trigonal In$_2$AlAs$_2$Sb (P3m1); MACE-MPA-0 (machine-learned potential); volume per atom 29.3 Å³ per atom
monoclinic In$_4$PSb$_3$ (Cm); PBEsol; volume per atom 32.1 Å³ per atom
monoclinic Y$_3$Sc$_2$Ga$_3$N$_8$ (Cm); PBEsol; volume per atom 12.5 Å³ per atom
rhombohedral SnTiC$_2$ (R$\bar{3}$m), at 6 GPa; SevenNet-l3i5 (machine-learned potential); volume per atom 11.5 Å³ per atom
monoclinic Ba$_3$ScMnO$_6$ (C2/c); PBE+U; volume per atom 15.9 Å³ per atom
cubic Rb$_2$TlScBr$_6$ (Fm$\bar{3}$m), at 8 GPa; LDA; volume per atom 28.9 Å³ per atom
tetragonal SrCrSi$_2$ (I4/mmm), at 4 GPa; PBE; volume per atom 19.3 Å³ per atom
orthorhombic Sn$_2$GeSiO$_8$ (Imm2), -3.6% biaxial strain in the (001) plane; PBE; volume per atom 10.3 Å³ per atom
hexagonal AuCd (P$\bar{6}$m2); PBEsol; volume per atom 18.1 Å³ per atom; vs measured: AuCd (Pm-3m): volume = 18.30 Å³/atom (diffraction)
L12 ScIn$_3$; PBEsol; volume per atom 22.1 Å³ per atom; vs measured: volume = 22.18 Å³/atom (diffraction)
B2 nickel monoaluminide (Pm$\bar{3}$m), at 3 GPa; MEAM (force field); volume per atom 11.7 Å³ per atom; vs measured: NiAl (Pm-3m) at ambient pressure: volume = 11.96 Å³/atom (diffraction)
orthorhombic Fe$_3$PtPd$_4$Ni$_4$ (Pmm2); PBE; volume per atom 13.2 Å³ per atom
tetragonal barium dioxide, -2% biaxial strain in the (110) plane; vdW-DF-cx; volume per atom 16.0 Å³ per atom; vs measured: unstrained BaO2 (I4/mmm): volume = 16.52 Å³/atom (diffraction)
HfSnO4 (P-4m2); PET-OMat-S (machine-learned potential); volume per atom 11.7 Å³ per atom
monoclinic Cd$_4$S$_2$SeTe (C2/m); r2SCAN; volume per atom 23.0 Å³ per atom
cubic Fe$_3$GaN (Pm$\bar{3}$m); WC; volume per atom 10.2 Å³ per atom